ZrPtPdIn in F-43m | HSE03 | second-order elastic constant C44: 64.19 GPa | Poisson's ratio (Voigt–Reuss–Hill average): 0.393
Ga₅AlP₄As₂ in P3m1 | PET-OMat-S (machine-learned potential) | second-order elastic constant C44: 34.71 GPa | Poisson's ratio (Voigt–Reuss–Hill average): 0.235 | empirically estimated Vickers hardness: 6.110 GPa | longitudinal sound speed in the polycrystalline material: 5.366 km/s | v_t (polycrystal): 3.160 km/s | Debye temperature from elastic constants: 371.1 K
Mg₂HgZn₃Te₆ in P3m1 | PET-OMat-S (machine-learned potential) | second-order elastic constant C44: 13.23 GPa | Poisson's ratio (Voigt–Reuss–Hill average): 0.318 | longitudinal sound speed in the polycrystalline material: 3.333 km/s | v_t (polycrystal): 1.721 km/s | Debye temperature from elastic constants: 179.9 K
Sc₂GaSi₂ in P4/mbm | PET-OMat-S (machine-learned potential) | second-order elastic constant C44: 69.98 GPa | Poisson's ratio (Voigt–Reuss–Hill average): 0.342 | longitudinal sound speed in the polycrystalline material: 5.682 km/s | v_t (polycrystal): 2.788 km/s | Debye temperature from elastic constants: 358.3 K
HfZrCS in P6̄m2 | PET-OMAD-S (machine-learned potential) | second-order elastic constant C44: 140.1 GPa | Poisson's ratio (Voigt–Reuss–Hill average): 0.224 | longitudinal sound speed in the polycrystalline material: 5.968 km/s | v_t (polycrystal): 3.558 km/s | Debye temperature from elastic constants: 478.0 K
half-Heusler TiIrSb | PBEsol | second-order elastic constant C44: 72.50 GPa | Poisson's ratio (Voigt–Reuss–Hill average): 0.328 | longitudinal sound speed in the polycrystalline material: 4.984 km/s | v_t (polycrystal): 2.520 km/s | Debye temperature from elastic constants: 315.4 K
Si₃GeSn₂ in I4̄m2 | GFN1-xTB (tight binding) | second-order elastic constant C44: 32.43 GPa | Poisson's ratio (Voigt–Reuss–Hill average): 0.328 | empirically estimated Vickers hardness: 4.134 GPa | longitudinal sound speed in the polycrystalline material: 5.027 km/s | v_t (polycrystal): 2.541 km/s | Debye temperature from elastic constants: 287.3 K
OsGaTl in I4mm | PET-OMat-S (machine-learned potential) | second-order elastic constant C44: 28.98 GPa | Poisson's ratio (Voigt–Reuss–Hill average): 0.299 | longitudinal sound speed in the polycrystalline material: 3.132 km/s | v_t (polycrystal): 1.676 km/s | Debye temperature from elastic constants: 210.9 K
HgCdS2 in P3m1 | PET-OMAD-S (machine-learned potential) | second-order elastic constant C44: 12.39 GPa | Poisson's ratio (Voigt–Reuss–Hill average): 0.385 | longitudinal sound speed in the polycrystalline material: 3.554 km/s | v_t (polycrystal): 1.538 km/s | Debye temperature from elastic constants: 176.8 K
LaAg₂HgSi in I4mm | PET-OMat-S (machine-learned potential) | second-order elastic constant C44: 30.41 GPa | Poisson's ratio (Voigt–Reuss–Hill average): 0.370 | longitudinal sound speed in the polycrystalline material: 3.333 km/s | v_t (polycrystal): 1.516 km/s | Debye temperature from elastic constants: 180.6 K
SrNiCuSi in P6₃mc | PET-OMat-S (machine-learned potential) | second-order elastic constant C44: 14.98 GPa | Poisson's ratio (Voigt–Reuss–Hill average): 0.308 | longitudinal sound speed in the polycrystalline material: 4.650 km/s | v_t (polycrystal): 2.451 km/s | Debye temperature from elastic constants: 304.9 K
ZrTaRu₂ in P4/mmm | PET-OMat-S (machine-learned potential) | second-order elastic constant C44: 59.66 GPa | Poisson's ratio (Voigt–Reuss–Hill average): 0.371 | longitudinal sound speed in the polycrystalline material: 4.800 km/s | v_t (polycrystal): 2.175 km/s | Debye temperature from elastic constants: 285.4 K
PdAgZnIn in F4̄3m | HSE12 | second-order elastic constant C44: 52.79 GPa | Poisson's ratio (Voigt–Reuss–Hill average): 0.389
HfZr3Au2 in P4mm | PET-OMAD-S (machine-learned potential) | second-order elastic constant C44: 69.95 GPa | Poisson's ratio (Voigt–Reuss–Hill average): 0.378 | longitudinal sound speed in the polycrystalline material: 3.776 km/s | v_t (polycrystal): 1.671 km/s | Debye temperature from elastic constants: 205.7 K
Ru₅Pt in P6̄m2 | MACE-MPA-0 (machine-learned potential) | second-order elastic constant C44: 139.6 GPa | Poisson's ratio (Voigt–Reuss–Hill average): 0.271 | longitudinal sound speed in the polycrystalline material: 6.365 km/s | v_t (polycrystal): 3.568 km/s | Debye temperature from elastic constants: 488.9 K
CsLiZnSe₂ in I4̄m2 | PET-OMat-S (machine-learned potential) | second-order elastic constant C44: 12.31 GPa | Poisson's ratio (Voigt–Reuss–Hill average): 0.240 | longitudinal sound speed in the polycrystalline material: 3.083 km/s | v_t (polycrystal): 1.803 km/s | Debye temperature from elastic constants: 198.9 K
stannite-type Ag₂ZnGeS₄ | MACE-MPA-0 (machine-learned potential) | second-order elastic constant C44: 24.50 GPa | Poisson's ratio (Voigt–Reuss–Hill average): 0.354 | longitudinal sound speed in the polycrystalline material: 4.242 km/s | v_t (polycrystal): 2.019 km/s | Debye temperature from elastic constants: 240.6 K
AuGaS₂ in P4₂/m | MACE-MPA-0 (machine-learned potential) | second-order elastic constant C44: 4.53 GPa | Poisson's ratio (Voigt–Reuss–Hill average): 0.187 | longitudinal sound speed in the polycrystalline material: 1.974 km/s | v_t (polycrystal): 1.225 km/s | Debye temperature from elastic constants: 128.3 K
ordered Cd₃BeSe₂.₅Te₁.₅ in P3m1 | PET-OMat-S+D3(BJ) (machine-learned potential) | second-order elastic constant C44: 12.40 GPa | Poisson's ratio (Voigt–Reuss–Hill average): 0.370 | longitudinal sound speed in the polycrystalline material: 3.479 km/s | v_t (polycrystal): 1.579 km/s | Debye temperature from elastic constants: 175.3 K
SrCaSi in P42/mmc | PET-OMat-S (machine-learned potential) | second-order elastic constant C44: 12.84 GPa | Poisson's ratio (Voigt–Reuss–Hill average): 0.250 | longitudinal sound speed in the polycrystalline material: 4.768 km/s | v_t (polycrystal): 2.753 km/s | Debye temperature from elastic constants: 281.2 K
magnesium selenate (MgSeO₄) in I4̄ | MACE-MPA-0 (machine-learned potential) | second-order elastic constant C44: 6.65 GPa | Poisson's ratio (Voigt–Reuss–Hill average): 0.262 | longitudinal sound speed in the polycrystalline material: 3.245 km/s | v_t (polycrystal): 1.843 km/s | Debye temperature from elastic constants: 226.2 K
InGa₂Al₃Sb₆ in P3m1 | PET-MAD-S 1.6+D3(BJ) (machine-learned potential) | second-order elastic constant C44: 22.26 GPa | Poisson's ratio (Voigt–Reuss–Hill average): 0.283 | empirically estimated Vickers hardness: 3.830 GPa | longitudinal sound speed in the polycrystalline material: 4.110 km/s | v_t (polycrystal): 2.260 km/s | Debye temperature from elastic constants: 242.2 K
zircon-type yttrium orthovanadate | PBEsol | second-order elastic constant C44: 45.88 GPa | highest Γ-point phonon frequency of the simulation cell: 899.5 cm⁻¹ | Poisson's ratio (Voigt–Reuss–Hill average): 0.337 | longitudinal sound speed in the polycrystalline material: 6.925 km/s | v_t (polycrystal): 3.438 km/s | Debye temperature from elastic constants: 486.6 K; vs measured: C44 = 48.2 GPa (zircon, 300 K, ultrasonic); YVO4 (I41/amd): Poisson's ratio = 0.33 (single crystal, Nd-doped)
PbGe₂ in P3̄m1 | PET-MAD-S 1.6 (machine-learned potential) | second-order elastic constant C44: 18.12 GPa | Poisson's ratio (Voigt–Reuss–Hill average): 0.304 | longitudinal sound speed in the polycrystalline material: 3.386 km/s | v_t (polycrystal): 1.797 km/s | Debye temperature from elastic constants: 194.3 K
RbGaAsH in P3m1 | PET-OMat-S (machine-learned potential) | second-order elastic constant C44: 18.26 GPa | Poisson's ratio (Voigt–Reuss–Hill average): 0.234 | longitudinal sound speed in the polycrystalline material: 3.703 km/s | v_t (polycrystal): 2.183 km/s | Debye temperature from elastic constants: 250.2 K
CaCuGa₆ in P4/mmm | MACE-MPA-0 (machine-learned potential) | second-order elastic constant C44: 24.19 GPa | Poisson's ratio (Voigt–Reuss–Hill average): 0.314 | longitudinal sound speed in the polycrystalline material: 3.885 km/s | v_t (polycrystal): 2.024 km/s | Debye temperature from elastic constants: 252.7 K
Ge₄CuSSe₄ in R3m | MACE-MPA-0 (machine-learned potential) | second-order elastic constant C44: 3.19 GPa | Poisson's ratio (Voigt–Reuss–Hill average): 0.344 | longitudinal sound speed in the polycrystalline material: 2.752 km/s | v_t (polycrystal): 1.342 km/s | Debye temperature from elastic constants: 157.2 K
α-copper indium diselenide | PBEsol | second-order elastic constant C44: 31.97 GPa | Poisson's ratio (Voigt–Reuss–Hill average): 0.341 | longitudinal sound speed in the polycrystalline material: 4.009 km/s | v_t (polycrystal): 1.972 km/s | Debye temperature from elastic constants: 228.1 K; vs measured: Poisson's ratio = 0.35 (polycrystal, 295 K, from pulse-echo speeds of sound), longitudinal speed of sound = 3.77 km/s (diamond-like, literature experiment), transverse speed of sound = 2.1 km/s (diamond-like, literature experiment), Debye temperature = 218 K (chalcopyrite)
Zn5S4Te in I-4m2 | PET-OMAD-S (machine-learned potential) | second-order elastic constant C44: 41.28 GPa | Poisson's ratio (Voigt–Reuss–Hill average): 0.307 | longitudinal sound speed in the polycrystalline material: 4.875 km/s | v_t (polycrystal): 2.574 km/s | Debye temperature from elastic constants: 311.4 K
ordered Zr₀.₅Ti₀.₅PtSi in P4̄m2 | MACE-MPA-0+D3(BJ) (machine-learned potential) | second-order elastic constant C44: 73.78 GPa | Poisson's ratio (Voigt–Reuss–Hill average): 0.346 | longitudinal sound speed in the polycrystalline material: 5.545 km/s | v_t (polycrystal): 2.692 km/s | Debye temperature from elastic constants: 346.2 K
HfPdAgAl in F4̄3m | GAM | second-order elastic constant C44: 80.97 GPa | Poisson's ratio (Voigt–Reuss–Hill average): 0.366
Ba₂MnZn₂Sb₂O₂ in I4/mmm | PET-OMat-S (machine-learned potential) | second-order elastic constant C44: 25.39 GPa | Poisson's ratio (Voigt–Reuss–Hill average): 0.273 | longitudinal sound speed in the polycrystalline material: 3.780 km/s | v_t (polycrystal): 2.113 km/s | Debye temperature from elastic constants: 248.8 K